{"compound": "SrMgCdAs2O8", "space_group": "R3, no. 146", "method": "r²SCAN+D3(BJ)", "average volume per atom [Å^3/atom]": 12}
{"compound": "CsRbLa2O4", "space_group": "P-6m2", "system": "+1.5% biaxial strain in the (0001) plane", "method": "HSE06", "computed energy gap [eV]": 4.5}
{"compound": "BSi2As", "space_group": "I-42d", "method": "PET-OMAD-S (machine-learned potential)", "VRH shear modulus G [GPa]": 74.16, "E_VRH [GPa]": 180.4, "elastic stiffness constant C11 [GPa]": 182.3, "elastic stiffness constant C12 [GPa]": 64.46, "elastic stiffness constant C13 [GPa]": 71.24, "elastic stiffness constant C33 [GPa]": 175.2}
{"compound": "CoPtAl2", "space_group": "P21, no. 4", "method": "PBEsol+SOC", "net magnetization [μB per atom]": 0.2}
{"compound": "HfPd2Te6", "space_group": "R-3, no. 148", "method": "PBEsol+DMFT", "largest local d moment surviving at long times in the paramagnet [μ_B]": 0.030, "highest instantaneous on-site magnetic moment of the d electrons [μ_B]": 0.828, "quasiparticle mass enhancement": 1.016}
{"compound": "Al2BAs3", "space_group": "Imm2", "system": "-0.5% biaxial strain in the (100) plane", "method": "r2SCAN", "average volume per atom [Å^3/atom]": 19}
{"compound": "Nb2W3", "space_group": "R-3m, no. 166", "method": "PET-OMAD-S (machine-learned potential)", "elastic stiffness constant C44 [GPa]": 82.81, "VRH Poisson's ratio": 0.346, "polycrystalline longitudinal elastic wave velocity v_l [km/s]": 4.762, "polycrystalline shear wave velocity [km/s]": 2.308, "Debye temperature Θ_D from the average sound velocity [K]": 304.3}
{"compound": "Sb2Ga2S5Se", "space_group": "C2, no. 5", "method": "PBEsol", "enthalpy of formation [eV atom⁻¹]": -0.4}
{"compound": "TaTiMo2P4", "space_group": "Amm2", "method": "PBEsol", "Debye temperature Θ_D from the average sound velocity [K]": 555.9}
{"compound": "BaIrNiAu", "space_group": "R3m, no. 160", "method": "HSE12+SOC", "computed energy gap [eV]": 0.0}
{"compound": "NiCuTe", "space_group": "F-43m, no. 216", "system": "-1% biaxial strain in the (001) plane", "method": "LDA", "remark": "without LO-TO splitting", "highest optical phonon frequency at Γ [cm-1]": 232}
{"compound": "TiZr2MoN4", "space_group": "P3m1, no. 156", "method": "r2SCAN", "remark": "doubtful", "VRH shear modulus G [GPa]": 150.5, "E_VRH [GPa]": 379.4, "elastic stiffness constant C11 [GPa]": 447.5, "elastic stiffness constant C12 [GPa]": 119.4, "elastic stiffness constant C13 [GPa]": 165.8, "elastic stiffness constant C33 [GPa]": 621.9}
{"compound": "CaGe4O9", "space_group": "C2, no. 5", "system": "-0.5% biaxial strain in the (010) plane", "method": "PBEsol", "average volume per atom [Å^3/atom]": 12}
{"compound": "WP2", "space_group": "C2/m", "method": "PET-OMat-S (machine-learned potential)", "average volume per atom [Å^3/atom]": 15, "experiment": "volume 14.60 Å³/atom (diffraction)"}
{"compound": "WSiGe", "space_group": "P3212, no. 153", "method": "BEEF-vdW", "bulk elastic modulus [GPa]": 193}
{"compound": "K2CuBr", "space_group": "Cmcm, no. 63", "method": "PET-MAD-S 1.6 (machine-learned potential)", "enthalpy of formation [eV atom⁻¹]": -0.8}
{"compound": "PbRhCl6", "space_group": "R-3m, no. 166", "method": "HSE06", "density of states N(E) averaged over approximately E_F ± 0.2 eV [states/eV per atom]": 0.364}
{"compound": "Rb2SiP2", "space_group": "Ibam, no. 72", "method": "LDA", "hole effective mass (harmonic mean over directions) [mₑ]": 0.806}
{"compound": "MgGdCu2", "space_group": "Fm-3m, no. 225", "method": "HISS", "computed energy gap [eV]": 0.0}
{"compound": "LiBaTlSb2", "space_group": "I-4m2, no. 119", "method": "PBEsol", "remark": "without LO-TO splitting", "highest optical phonon frequency at Γ [cm-1]": 233}
{"compound": "Mg3Au2Cu", "space_group": "Cmmm, no. 65", "method": "HSEsol", "remark": "without LO-TO splitting", "highest optical phonon frequency at Γ [cm-1]": 283}
{"compound": "ordered Ge0.2Sn0.8S", "space_group": "R-3m, no. 166", "method": "HSE06", "average volume per atom [Å^3/atom]": 24}
{"compound": "NaLa2TaS3O3", "space_group": "Pc", "method": "r2SCAN", "computed energy gap [eV]": 2.5}
{"compound": "β-molybdenum diboride", "space_group": "R-3m, no. 166", "method": "r2SCAN", "enthalpy of formation [eV atom⁻¹]": -0.5, "experiment": "MoB2 (hexagonal, P6/mmm): formation enthalpy -96.3 kJ/mol (298 K)"}